DFT results

Crystal; Symmetry; Method; Modulus of rigidity [GPa]; Young's modulus (Y) [GPa]; measured
K6OI4; R-3c; r²SCAN; 7; 19; -
Zr2MoPd; P4/mmm; r2SCAN+rVV10; 47; 127; -
tetragonal Pt7TiCa2As2P; I-4m2; r²SCAN; 49; 133; -
orthorhombic InCu3O6; Cmmm; r²SCAN; 76; 201; -
tetragonal BiSr15Ge16O48; I4mm; r²SCAN; 124; 303; -
rhombohedral NbHfC2; R-3m; r²SCAN; 208; 500; -
tetragonal InHgCuTe3; I-42d; r²SCAN; 18; 49; -
tetragonal ZnRh23Nb8; P4/mmm; r²SCAN; 146; 371; -
tetragonal AlW2; I4/mmm; r²SCAN; 100; 263; -
tetragonal In2Y4O; I4/mmm; r2SCAN+rVV10; 45; 112; -
rhombohedral Ni3Tl2F8; R-3m; r2SCAN+U; 14; 36; -
cubic ThLa3N4; Pm-3m; r²SCAN; 78; 198; -
hexagonal pentatitanium trisilicide (Ti5Si3); P6_3/mcm; r2SCAN+rVV10; 104; 254; shear modulus = 96 GPa (single crystal, Hill average of elastic constants measured by resonance), Young's modulus = 225 GPa (Mn5Si3 type)
rhombohedral Zr5C3As2; R-3m; r²SCAN; 114; 283; -
nevskite (bismuth monoselenide); -; r2SCAN+rVV10; 19; 48; -
monoclinic IrNb15C8; Cm; GGA-PBEsol; 116; 299; -
SrIn; Fdd2; r²SCAN; 20; 49; -
monoclinic GaCuTeSe; Cc; r²SCAN; 30; 78; -
tetragonal Nb2CeSr2N6; I4/mmm; r²SCAN; 74; 191; -
orthorhombic Ru2Si; Pnma; r²SCAN; 111; 294; -
orthorhombic Ga3RhLa; Cmcm; r²SCAN; 52; 133; -
cubic TaGe32Si31; P-43m; r²SCAN; 49; 123; -
monoclinic cobalt metaphosphate (CoP2O6); C2/c; r2SCAN+U+rVV10; 42; 106; -
triclinic TiSr11Ba24O36; P1; r²SCAN; 39; 100; -